DFT results

ReNa$_2$I$_3$Br$_3$, sheet
functional: PBE
ionization potential (IP): 6.1 eV

Cu$_3$InY$_4$ [Im-3m]
functional: r2SCAN
average DOS within approximately ±0.4 eV of the Fermi level: 0.694 states/eV per atom
G$_{Hill}$: 39.36 GPa
VRH-averaged elastic modulus E: 99.50 GPa
formation energy referenced to the Pm-3m phases of YCu and YIn: 47.19 meV per atom
ν$_{VRH}$: 0.264
polycrystalline longitudinal sound velocity: 4.494 km/s

MoHfN$_2$ (11-20) [P-6m2], film 3.6 angstroms in thickness
functional: PBE
remark: doubtful: it includes the strain energy of another functional's geometry
surface energy σ: 1.4 J/m^2

AgSe, (110) film, ~10 Å thick, outermost Se replaced by Te
functional: PBE
mean nearest-neighbor separation: 2.595 angstrom
height difference Δz between the highest and lowest atoms: 9.367 angstrom
substituent–host nearest-neighbor distance in the film: 2.697 angstrom

GaAl$_2$BNP$_3$ [Amm2], B$_\text{i}^{0}$ defect, 32-site supercell, all Δμ = 0 relative to the elemental phases
functional: PBE
remark: doubtful: it includes the strain energy of another functional's geometry
defect formation enthalpy ΔH$_f$: 2.6 eV

VNbSnS$_6$ [Cm], sheet, 2 layers thick
functional: PBE+D3(BJ)
E$_{vac}$ − E$_F$: 5.8 eV

Al3Sb2P [Cmc21], (100) surface, 12.5 Å film
functional: SCAN
ionization potential (IP): 5.4 eV

Ga2Al2SbAs3 [R3m]
functional: PBE
a: 4.142 angstrom
unit-cell parameter c: 40.55 angstrom
calculated density: 4.464 g/cm^3
mean nearest-neighbor separation: 2.505 angstrom
shortest interatomic distance: 2.484 angstrom

CsIO$_3$ [R3m]
functional: PBEsol
calculated largest eigenvalue gap in the neighborhood of the Fermi level: 2.761 eV
calculated occupied-unoccupied gap: 2.761 eV
measured: band gap = 4.2 eV (powder)

CoFe [R-3m]
functional: PBEsol
largest local magnetic moment (spin contribution): 2.684 μB
measured: CoFe (Pm-3m): ordered moment = 2.9 μB (for Fe)

AgLaOS (100) [P4/nmm], film 16.4 angstroms in thickness
functional: PBE
ionization potential (IP): 4.0 eV

Co$_2$ZnS$_4$ [Fd-3m]
functional: HSE06
calculated largest eigenvalue gap in the neighborhood of the Fermi level: 1.657 eV
calculated occupied-unoccupied gap: 1.657 eV

Sn$_2$CuAu [P312]
functional: PBEsol
average DOS within approximately ±0.4 eV of the Fermi level: 0.349 states/eV per atom

ZnCd$_3$TeSe$_3$ [Amm2]
functional: PBEsol
electron effective mass m*: 0.06 m_e

TiZr$_2$HfO$_8$ [P2], As$_\text{O}$ defect (site 4 of 4), 12.5% As substitution
functional: HSE06
calculated largest eigenvalue gap in the neighborhood of the Fermi level: 1.423 eV
calculated occupied-unoccupied gap: 0.000 eV

ZrHf$_2$Se$_6$ [C2/m], sheet, 2 layers thick
functional: PBE0@PBE
electron affinity: 4.4 eV

β-Ge$_3$N$_4$
functional: GLLB-SC
calculated band gap E$_g$: 3.4 eV

In$_8$AsP$_3$Sb$_4$ [P3m1]
functional: PET-OMAD-S (machine-learned potential)
C$_{44}$: 18.30 GPa
Γ-point frequency of the computational cell's topmost phonon branch: 295.8 cm-1
formation energy referenced to the P3m1 phases of In$_2$AsSb and In$_2$PSb: -0.257 meV per atom

ThCr2Si2-type Ir$_2$YSi$_2$ (100), film 12.0 angstroms in thickness
functional: LDA
mean nearest-neighbor separation: 2.478 angstrom
geometric slab thickness excluding atomic radii: 10.41 angstrom
shortest interatomic distance: 2.314 angstrom

W$_2$CuLi$_2$O$_8$ [P-1], N$_\text{O}$ defect (next to 1 Li and 1 W), 12.5% N substitution
functional: revTPSS
calculated largest eigenvalue gap in the neighborhood of the Fermi level: 2.035 eV
calculated occupied-unoccupied gap: 0.537 eV

Al$_2$GaSbAs$_2$ (100) [I-4m2], film 8.4 angstroms in thickness
functional: PBE
electron affinity: 4.0 eV

Pb2SnBr2I4 [P3m1], S substituting for Br (next to 3 Pb), 1 in 8
functional: PET-OMat-S+D3(BJ) (machine-learned potential)
substitution energy: 1.9 eV

B$_{11}$SiAs$_2$ [Cm], middle pair
functional: r2SCAN
a: 11.10 angstrom
lattice parameter b: 6.147 angstrom
unit-cell parameter c: 8.899 angstrom
minimum Si–Si separation: 2.379 angstrom

In4TeSeS2 [Pm, No. 6], 2D sheet, 1 ML
functional: HSE06@PBE
calculated band gap E$_g$: 1.9 eV

GaCaGe [P6$_3$/mmc]
functional: PBE+D3
average DOS within approximately ±0.4 eV of the Fermi level: 0.197 states/eV per atom

AlAs (110), film 14.2 angstroms in thickness
functional: HSE06@PBE
electron affinity: 4.2 eV
measured: AlAs (F-43m): electron affinity = 3.5 eV (300 K)

W3MoS8 [P-6m2], Sc substituting for Mo, 1 in 4
functional: r²SCAN+D3(BJ)-ATM
remark: doubtful: it includes the strain energy of another functional's geometry
substitution energy: 0.5 eV

L10 FeNi
functional: PBEsol
a: 2.473 angstrom
unit-cell parameter c: 3.523 angstrom
calculated density: 8.825 g/cm^3
mean nearest-neighbor separation: 2.473 angstrom
shortest interatomic distance: 2.473 angstrom
measured: a = 2.533, c = 3.582 Å (tetrataenite, X-ray diffraction); FeNi (tetrataenite, P4/mmm): density = 8.275 g/cm³ (calculated from cell)

defect chalcopyrite Ga$_2$CdSe$_4$
functional: PBEsol
ΔE$_f$: -0.6 eV per atom

Fe$_2$SbAsS$_2$ (010) [P-1], film 16.1 angstroms in thickness
functional: PBEsol
remark: doubtful
mean nearest-neighbor separation: 2.239 angstrom
geometric slab thickness excluding atomic radii: 14.65 angstrom
shortest interatomic distance: 2.120 angstrom

ε-GaTe [P-6m2], Pb substituting for Ga (site 1 of 2), 1 in 16
functional: MACE-MPA-0+D3(BJ) (machine-learned potential)
substitution energy: 0.9 eV

HgMgSeTe [R3m], V$_\text{Se}^{0}$ defect, 28-site supercell, all Δμ = 0 relative to the elemental phases
functional: PBEsol+D3
remark: doubtful: it includes the strain energy of another functional's geometry
defect formation enthalpy ΔH$_f$: 2.7 eV